r2SCAN+D3 predicts that chalcopyrite CuInSe2 (I-42d) has a lattice parameter a of 5.771 Å and a c-axis lattice parameter of 11.609 Å. As measured, it has a = 5.782 Å (chalcopyrite). r2SCAN predicts that Au2Hf (I4/mmm) has a lattice parameter a of 3.553 Å and a c-axis lattice parameter of 8.723 Å. Experiment gives Au2Hf (I4/mmm) a = 3.52 Å (MoSi2 type). PBE gives InTlP2Se6 (P-1) (remark: it relaxed far from the starting structure) a lattice parameter a of 6.601 Å, a cell length b of 8.338 Å, a c-axis lattice parameter of 12.328 Å, a lattice angle α of 103.55 degrees, a unit cell parameter beta of 94.26 degrees and an angle between the a and b axes of 107.60 degrees. r2SCAN0 predicts that L12 Pt3Y (Pm-3m) has a lattice parameter a of 4.075 Å. In the lab, it shows a = 4.075 Å (ordered Cu3Au type). vdW-DF3-opt2 gives Al2SiO4(OH)2 (Pnma) a lattice parameter a of 9.004 Å, a cell length b of 8.560 Å and a c-axis lattice parameter of 4.678 Å. r2SCAN0 gives wurtz-stannite MgCu2SiS4 a lattice parameter a of 7.543 Å, a cell length b of 6.442 Å and a c-axis lattice parameter of 6.175 Å. Experimentally, it has a = 7.563, b = 6.448, c = 6.179 Å (single crystal, single-crystal X-ray diffraction, on the paper's own axes). SCAN gives Mg3SrSiN4 (I41/a) a lattice parameter a of 11.490 Å and a c-axis lattice parameter of 13.496 Å. Experimentally, it has a = 11.495, c = 13.512 Å (293 K, diffraction). PBE gives ilmenite TiCoO3 a lattice parameter a of 5.064 Å and a c-axis lattice parameter of 13.998 Å. As measured, it has a = 5.066, c = 13.918 Å (ilmenite type, 298 K, X-ray diffraction). RPBE predicts that In3La (Pm-3m) has a lattice parameter a of 4.854 Å. In experiments on it, a = 4.732 Å. SCAN predicts that Pt3Tm (Pm-3m) has a lattice parameter a of 4.018 Å. In experiments on it, a = 4.042 Å (ordered Cu3Au type). r2SCAN+D4 gives CuAl2-type Mn2B a lattice parameter a of 5.081 Å and a c-axis lattice parameter of 4.214 Å. Experimentally, it has a = 5.15, c = 4.21 Å (CuAl2 type (C16)). AM05 predicts that PdSe (P42/mbc) has a lattice parameter a of 11.574 Å and a c-axis lattice parameter of 7.007 Å. Experiment gives it a = 11.565, c = 6.998 Å (153 K, diffraction). PBE0 predicts that Th3P4-type La3S4 has a lattice parameter a of 8.716 Å. Experimentally, La3S4 (I-43d) has a = 8.748 Å (Th3P4 type). BEEF-vdW gives BSb (F-43m) a lattice parameter a of 5.295 Å. r2SCAN0 predicts that K2O2 (Cmce) has a lattice parameter a of 6.649 Å, a cell length b of 6.929 Å and a c-axis lattice parameter of 6.424 Å. When it is measured, a = 6.736, b = 7.001, c = 6.479 Å (diffraction, on the paper's own axes). HSE06 gives alpha-IrNa2O3 a lattice parameter a of 5.450 Å, a cell length b of 9.392 Å, a c-axis lattice parameter of 5.589 Å and a unit cell parameter beta of 109.33 degrees. Experimentally, it has a = 5.43, b = 9.4, c = 5.61 Å (single crystal, single-crystal XRD, on the paper's own axes). HSEsol gives AuI (P42/ncm) a lattice parameter a of 4.372 Å and a c-axis lattice parameter of 13.937 Å. Measurements on it find a = 4.36 Å (AuI type, tetragonal). r2SCAN+rVV10 gives rock-salt YbTe a lattice parameter a of 6.226 Å. Experimentally, it has a = 6.353 Å (NaCl type). revPBE+D3 predicts that NaClO3 (P213) has a lattice parameter a of 6.629 Å. Measurements on it find a = 6.568 Å (298 K). BLYP gives pyrite-type SiP2 (Pa-3) a lattice parameter a of 5.870 Å. In experiments on it, a = 5.681 Å (diffraction). r2SCAN predicts that Pd2Al (Pnma) has a lattice parameter a of 5.424 Å, a cell length b of 4.071 Å and a c-axis lattice parameter of 7.794 Å. PBEsol gives SnGeS3 (P21/c) a lattice parameter a of 7.216 Å, a cell length b of 10.030 Å, a c-axis lattice parameter of 6.828 Å and a unit cell parameter beta of 105.13 degrees. When SnGeS3 (P21/c) is measured, b = 10.22, c = 6.873 Å (on the paper's own axes). vdW-DF2 gives cubic WNa2O4 a lattice parameter a of 9.258 Å. Experiment gives it a = 9.13 Å (spinel, 298 K). optB88-vdW gives A15 AlMo3 (Pm-3n) a lattice parameter a of 4.967 Å. As measured, it has a = 4.95 Å (A15). r2SCAN+D4 predicts that K3Cu3Th2S7 (Cmcm) has a lattice parameter a of 4.041 Å, a cell length b of 14.015 Å and a c-axis lattice parameter of 24.624 Å. PBE0 gives rock-salt PbTe (Fm-3m) a lattice parameter a of 6.515 Å. Experimentally, it has a = 6.46 Å (cubic, 298 K). B3LYP gives cubic SiB6 a lattice parameter a of 4.138 Å. Experimentally, it has a = 4.13 Å (diffraction). optB86b-vdW predicts that ferberite (WFeO4) (P2/c) has a lattice parameter a of 4.670 Å, a cell length b of 5.686 Å, a c-axis lattice parameter of 4.949 Å and a unit cell parameter beta of 89.28 degrees. In the lab, it shows a = 4.742, b = 5.722, c = 4.971 Å (synchrotron powder XRD, on the paper's own axes). r2SCAN+rVV10 predicts that Be (P63/mmc) has a lattice parameter a of 2.260 Å and a c-axis lattice parameter of 3.570 Å. In the lab, Be (P63/mmc) shows a = 2.29, c = 3.58 Å (hexagonal). PBE gives NaCl-type LaP a lattice parameter a of 6.052 Å. As measured, LaP (Fm-3m) has a = 6.025 Å (NaCl type). BLYP gives ZrLa2S5 (Pnma) a lattice parameter a of 12.032 Å, a cell length b of 8.257 Å and a c-axis lattice parameter of 7.641 Å. Experimentally, ZrLa2S5 (Pnma) has a = 11.478, b = 8.201, c = 7.38 Å (100 K, diffraction, on the paper's own axes). vdW-DF2 predicts that half-Heusler SnPtTi (F-43m) has a lattice parameter a of 6.389 Å. Measurements on SnPtTi (F-43m) find a = 6.16 Å (diffraction).